First-principles data

Crystal	Symmetry	System	Functional	Remark	Result	measured
Sc7YN8	No. 12	-	r2SCAN0	-	theoretical band gap 1.86 eV	-
Sr4Bi3	I-43d	+2.4% uniaxial strain along [111], other dimensions held	PET-MAD-S 1.6 (machine-learned potential)	-	energy relative to the unstrained cell 2.889 meV/atom; uniaxial stress, positive in tension 1.027 GPa	-
boron nitride	No. 42	uniaxial strain ε = +1% along [010]	rev-vdW-DF2	-	theoretical smallest direct gap 4.500 eV	BN (hexagonal (h-BN), P63/mmc): smallest direct gap 6.45 eV (film, doped, 300 K, photocurrent excitation spectroscopy)
PbSnSSe	No. 160	biaxial ε∥ = +0.8%, (0001) plane	DFT (PBEsol)	-	volume 26.1 Å³ per atom	-
TaPt3	Pmmn	-3% biaxial strain in the (001) plane	EAM (force field)	-	energy relative to the unstrained cell 17.11 meV/atom; mean in-plane stress, positive in tension -5.713 GPa	-
HfFe2	No. 227	-	SevenNet-0 (machine-learned potential)	-	formation energy -0.42 eV per atom	-
GaAl2P3	No. 119	biaxial ε∥ = -1%, (100) plane	rSCAN	-	mean electron effective mass 0.34 electron masses	-
yttrium niobate	No. 65	-	DFT-LDA	doubtful: it includes the strain energy of another functional's geometry	formation energy -3.41 eV per atom	-
V2WMoTe8	No. 156	-	rev-vdW-DF2	-	lattice constant a 3.559 Å; lattice constant c 27.61 Å; density 7.691 g/cm³; mean distance to the nearest neighbour 2.717 Å; shortest distance from W to its first shell of neighbours 2.740 Å; longest distance from W to its first shell of neighbours 2.741 Å	-
ZnGa2	No. 140	-	DFT (PBE)	-	formation energy 0.02 eV per atom	-
WSi2	Fm-3m	-	MACE-MPA-0 (machine-learned potential)	-	formation energy 0.51 eV per atom	WSi2 (I4/mmm): formation enthalpy -22.168 kcal/mol, or -0.32043 eV/atom (298 K)
Cu3Mn2SbO6	No. 12	-	PBE+U	-	lattice constant a 5.633 Å; lattice constant b 9.796 Å; lattice constant c 6.134 Å; β of the conventional cell 108.6 °	-
InPS4	No. 82	-	HSE06@PBE	-	theoretical smallest direct gap 3.569 eV	band gap 3.44 eV
Zr2TiPdSi4	No. 6	uniaxial strain ε = +1.5% along [001]	r2SCAN meta-GGA	-	longest distance from Si to its first shell of neighbours 3.406 Å; mean transverse strain -0.453 %	-
h-ScN	P63/mmc	-1% uniaxial strain along [0001]	DFT (PBEsol)	-	energy relative to the unstrained cell 1.524 meV/atom; uniaxial stress, positive in tension -3.572 GPa	-
cesium metaarsenite	No. 194	-	MACE-MPA-0 (machine-learned potential)	-	bulk modulus 69 GPa	-